Compound, Space group, Case, Method, Remark, Result, measured
PtNiGeSi, Pmn2_1, "(100) biaxial strain, ε_∥ = +2.4%, ε_⊥ = 0", LDA, "doubtful: the k-mesh, or the interpolation on it, may be too coarse", "near-Fermi-level density of states (DOS, window half-width ≈ 0.2 eV) 0.309 states/eV per atom", -
TaNbS2Se2, -, isolated sheet, WC, -, "near-Fermi-level density of states (DOS, window half-width ≈ 0.2 eV) 0.703 states/eV per atom", -
Co3NiSi8, C2/m, under uniaxial strain of -0.5% in the [010] direction, GFN1-xTB (tight binding), -, volume 13.9 Å^3/atom, -
Ge2SnN4, Pm, -, r²SCAN+SOC, -, calculated band gap E_g 1.58 eV, -
rock-salt HfN, Fm-3m, -, PBE, without LO-TO splitting, highest Γ-point phonon frequency 479 cm-1, -
zinc-blende AlP, -, under uniaxial strain of +3% in the [001] direction, PBE, -, volume 21.1 Å^3/atom, -
39R-SiC, R3m, "+4.5% biaxial strain in the (0001) plane, other dimensions held", PET-OMAD-S (machine-learned potential), -, strain energy 68.74 meV per atom; mean biaxial stress (tension positive) 21.41 GPa, -
Ir3Ge7-type Mo3Sb7, -, at 4 gigapascals, r2SCAN, doubtful, "near-Fermi-level density of states (DOS, window half-width ≈ 0.4 eV) 0.686 states/eV per atom", -
Ba2ScTaO6, Pmm2, under uniaxial strain of -1.5% in the [100] direction, PBE, doubtful, m_h* (harmonic average over directions) 1.700 m_0, -
AuAsP2O7, C2, -, PBEsol, -, electron effective mass m* 1.48 m_0, -
ScNbMo2, P2/m, -, PET-MAD-S 1.6 (machine-learned potential), -, lowest Γ-point phonon frequency excluding acoustic modes (imaginary reported as negative) 146.3 cm-1, -
PtNi7Si8, Cm, -, PBE, -, shortest Si nearest-neighbour distance 2.274 angstrom; d_max from Si to its first coordination shell 2.808 angstrom, -
InGaN2, P3m1, -1% biaxial strain in the (0001) plane, PBEsol, -, lowest Γ-point phonon frequency excluding acoustic modes (imaginary reported as negative) 102.5 cm-1, -
MoSbI, P-6m2, -, rev-vdW-DF2, -, volume 24.2 Å^3/atom, -
Ga5AlPSb5, Cm, -, LAK, -, calculated band gap E_g 0.15 eV, -
AgNbO3, R-3, in the unit cell of NaNbO3, PBE, -, calculated band gap E_g 2.26 eV, "AgNbO3 (Pbcm): optical gap 2.8 eV (roughly, at an unstated temperature, by optical absorption, on a polycrystal)"
KAgBr2, P-3m1, -, r2SCAN, -, electron effective mass m* 0.32 m_0, -
Nb, Im-3m, -, PET-OMAD-S (machine-learned potential), -, volume 17.5 Å^3/atom, volume 18.56 Å³/atom (diffraction)
2H-GaP, -, under uniaxial strain of +1% in the [11-20] direction, SevenNet-0+D3(BJ) (machine-learned potential), -, volume 20.2 Å^3/atom, unstrained GaP (F-43m): volume 20.24 Å³/atom (diffraction)
Ti3Co2Ni2Si5, Pmm2, -, PBE, -, volume 14.2 Å^3/atom, -
Si2GeN4, P21/m, +2% uniaxial strain along [010], PBEsol, -, "calculated direct gap E_g,dir 3.670 eV", -
SnGe3, C2/m, -, LDA, -, "near-Fermi-level density of states (DOS, window half-width ≈ 0.4 eV) 0.074 states/eV per atom", -
SrTaNb2O6, Amm2, +1.6% uniaxial strain along [001], SevenNet-l3i5 (machine-learned potential), -, volume 13.3 Å^3/atom, -
Sc3InN4, Pmmm, -, PBEsol, -, volume 11.6 Å^3/atom, -